Calculated properties

DFT-LDA run on hexagonal LaScZn₄ (P6/mmm, No. 191) finished: density of states within about 0.2 eV of the Fermi level = 0.994 states/eV per atom
LMBJ run on rhombohedral LiYSe₂ (R3̄m, No. 166) finished: calculated smallest direct gap = 3.165 eV
r²SCAN run on Ta2Nb3V (R-3m) finished: density of states within about 0.2 eV of the Fermi level = 0.895 states/eV per atom
optB88-vdW run on K3Zn2F7 (I4/mmm), +1.6% biaxial strain in the (100) plane finished: volume = 15.2 Å³/atom; vs measured: unstrained K3Zn2F7 (I4/mmm): volume 14.54 Å³/atom (diffraction)
TASK run on trigonal RbGaSbH (P3m1, No. 156) finished: mean electron mass = 0.09 m_e
PET-MAD-S 1.6 (machine-learned potential) run on RbZnSb (P63/mmc) (remark: without LO-TO splitting) finished: top optical phonon = 203 cm-1
HSE run on tetragonal HfZrRu₂Sn₂ (P4̄m2, No. 115) (remark: without LO-TO splitting) finished: top optical phonon = 181 cm-1
r²SCAN run on tetragonal ZnPdCuSn (I4̄m2, No. 119) finished: density of states within about 0.2 eV of the Fermi level = 0.273 states/eV per atom, mean Fermi velocity = 8.416 10⁵ m/s, Drude plasma energy (mean over directions) = 6.106 eV, Drude plasma energy (in the basal plane) = 6.734 eV, Drude plasma energy (along c) = 4.601 eV, resistivity times mean free path, ρλ (mean over directions) = 14.20 10⁻¹⁶ Ω m²